Calculated properties

At the a hybrid's calculation of manganese's light (HSE06 ΔSCF on r²SCAN+U's structure, scaled to measurement) level, ordered Mg1.5Hg0.5OF2 (space group C2/m, #12) shows an emission energy E_em of Mn²⁺ of 1.69 eV. At the a hybrid's calculation of manganese's light (HSE06 ΔSCF on r²SCAN+U's structure, scaled to measurement) level, alpha-SrTa2O6 shows an emission energy E_em of Mn²⁺ of 2.13 eV. At the a hybrid's calculation of manganese's light (HSE06 ΔSCF on r²SCAN+U's structure, scaled to measurement) level, SrCdB2O5 (space group C2/c, #15) shows an emission energy E_em of Mn²⁺ of 1.92 eV. According to a hybrid's calculation of manganese's light (HSE06 ΔSCF on r²SCAN+U's structure, scaled to measurement), Mg3(BO3)2 (space group Pnnm) (ion: Mn2+) has an emission energy E_em of Mn²⁺ of 1.81 eV. According to a hybrid's calculation of manganese's light (HSE06 ΔSCF on r²SCAN+U's structure, scaled to measurement), Mg3Si4O10(O2) (space group Cc, #9) has an emission energy E_em of Mn²⁺ of 1.47 eV. At the a hybrid's calculation of manganese's light (HSE06 ΔSCF on r²SCAN+U's structure, scaled to measurement) level, Ca4Nb2O9 (space group P-3c1) shows an emission energy E_em of Mn²⁺ of 1.94 eV. At the a hybrid's calculation of manganese's light (HSE06 ΔSCF on r²SCAN+U's structure, scaled to measurement) level, Ca4Be3(SeO4)F12 (space group P-4, #81) shows an emission energy E_em of Mn²⁺ of 2.61 eV. According to a hybrid's calculation of manganese's light (HSE06 ΔSCF on r²SCAN+U's structure, scaled to measurement), calcium-ferrite-type CaGa2O4 (space group Pnma) (ion: Mn2+) (remark: relaxed in a mixed state, so perhaps too high) has an emission energy E_em of Mn²⁺ of 1.41 eV.